LDA run on SnBi2Te4, 2D sheet finished: lowest optical phonon at the zone centre (negative if imaginary) = 28.56 cm⁻¹
PBEsol+D3(BJ) run on MgCdSeTe (P3m1) (remark: doubtful) finished: mean electronic relative permittivity = 6.731, long-wavelength refractive index (mean over directions) = 2.595
PBE+D4 run on klockmannite CuSe, started as P63/mmc finished: density of states within about 0.4 eV of the Fermi level = 0.363 states/eV per atom
LDA run on 1T-HfS2 (P-3m1), +2% biaxial strain in the (0001) plane finished: volume = 21.4 Å³/atom
LDA run on ZrNBr, 2D sheet (remark: without LO-TO splitting) finished: highest zone-center phonon = 663 cm-1
PET-MAD-S 1.6 (machine-learned potential) run on HgSiN2 (P3m1), at 2.5 GPa finished: volume = 12.1 Å³/atom
PET-MAD-S 1.6 (machine-learned potential) run on Li3ZnSn (R3m), +3.6% uniaxial strain along [0001] finished: energy relative to the unstrained cell = 5.381 meV/atom, uniaxial stress, positive in tension = 2.700 GPa
GGA-PBEsol run on ordered GaSe0.75S0.25, 2D sheet, -1% biaxial strain in its plane finished: theoretical smallest direct gap = 2.458 eV
vdW-DF-cx run on Ti3Se4 (C2/m), +3% shear strain between [001] and [010] finished: magnetic moment = 0.13 μB/atom
GGA-PBE run on alpha-AgSbS2 (C2/c) finished: lattice constant a = 12.92 Å, lattice constant b = 4.662 Å, lattice constant c = 13.26 Å, density = 4.942 g/cm³, mean distance to the nearest neighbour = 2.474 Å, β of the conventional cell = 98.68 ° [lab value: a = 12.859, c = 13.227 Å (295 K, powder XRD, on the paper's own axes), density = 5.29 g/cm³ (miargyrite, X-ray density from unit cell)]
PET-OMAD-S+D3(BJ) (machine-learned potential) run on LiCaP (P-62m), +2% biaxial strain in the (0001) plane, other dimensions held finished: energy relative to the unstrained cell = 5.325 meV/atom, mean in-plane stress, positive in tension = 2.302 GPa
PBE0@PBE run on WTeMoO9 (P3m1), +4.5% shear strain between [0001] and [1-100] finished: theoretical band gap = 3.89 eV
GGA-PBE run on In6CS (P-6m2) finished: lattice constant a = 4.727 Å, lattice constant c = 11.65 Å, density = 5.401 g/cm³, mean distance to the nearest neighbour = 2.519 Å
r2SCAN+D3(BJ)-ATM run on ZrSiC2 (P3m1), +1.6% biaxial strain in the (0001) plane, other dimensions held finished: electron effective mass = 0.78 m_e
GGA-PBE run on HoNi2Al3 (P6/mmm) (remark: 4f levels left out) finished: theoretical gap between filled and empty bands at the mesh's k-points, which can be wider than the band gap (0 if under 0.1 eV) = 0.00 eV
LDA run on PVO4 (Cmmm) (remark: not the ground state) finished: volume = 8.4 Å³/atom [lab value: PVO4 (Cmcm): volume = 10.65 Å³/atom (diffraction)]